DFT results

(010)-oriented Sr2PdAuIn4 surface [Amm2], 4.6 Å thick film; r2SCAN meta-GGA; mean distance to the nearest neighbour: 2.865 Å; distance between the film's outermost nuclei: 2.318 Å; shortest distance between two atoms: 2.761 Å
(110)-oriented pyrite-type GeN2 surface, 5.0 Å thick film; TPSS (remark: doubtful: it includes the strain energy of another functional's geometry); surface energy: 2.27 J/m²
Cs2KRbAs6 [Fmm2]; HSE06 hybrid DFT; computed band gap: 0.89 eV
Nb6Mo5Co [C2/m], Vac_Mo[0] (site 2 of 3), 24-atom simulation cell, with respect to the elemental phases; HSE06 hybrid DFT (remark: doubtful: it includes the strain energy of another functional's geometry); formation energy: 3.37 eV
CaGe2O5 [P-1], Ag substituting for Ge (site 3 of 3), 1 in 8; GGA-PBEsol (remark: doubtful); computed widest gap near the Fermi level: 1.320 eV
(10-10)-oriented Sc3NiAl3Si2 surface [P-62m], 5.7 Å thick film; vdW-DF2 (remark: doubtful: it includes the strain energy of another functional's geometry); surface energy: 1.10 J/m²
Co2FeSi [Fm-3m]; TASK; density of states within about 0.4 eV of the Fermi level: 0.227 states/eV per atom; spin polarisation near the Fermi level: 15.11 %; largest spin moment on one atom: 3.171 μB [experimental value: ordered moment 2.6 μB (L2_1 full Heusler, for Fe, 300 K, XMCD at L2)]
Co2PtAl3, thin film exposing the (110) face, ca. 8 Å thick, in the ordered crystal's own setting; HSE06 hybrid DFT; computed band gap: 0.00 eV
YSc4AlN6 [Cm], Vac_N[0] (next to 2 Al and 4 Sc), 24-atom simulation cell, with respect to the elemental phases; SevenNet-0 (machine-learned potential); formation energy: 3.27 eV
(100)-oriented GdOCl surface [P4/nmm], 9.7 Å thick film; HSE06 hybrid DFT; net magnetic moment: 2.33 μB per atom
Cu6Zn6In [C2/m], Cu_Zn[0] (site 3 of 3), 26-atom simulation cell, with respect to the elemental phases; r2SCAN+SOC (remark: doubtful: it includes the strain energy of another functional's geometry); formation energy: 0.23 eV
BaNi4O8 [R-3m]; r2SCAN meta-GGA; largest spin moment on one atom: 1.649 μB
(11-20)-oriented YZrB4 surface [P6/mmm], 6.4 Å thick film; GGA-PBEsol; work function: 3.52 eV
SrPd2Bi2 [P-1], Vac_Pd[0] (9-fold site), supercell of 30 atoms; GGA-PBEsol; density of states within about 0.4 eV of the Fermi level: 0.498 states/eV per atom
InAl2Ga3PAs5 [Cm]; WC+SOC; computed band gap: 0.52 eV
(110)-oriented ordered InP0.2As0.8 surface [I4/mmm], 11.2 Å thick film; GGA-PBEsol (remark: doubtful); density of states within about 0.2 eV of the Fermi level: 0.573 states/eV per atom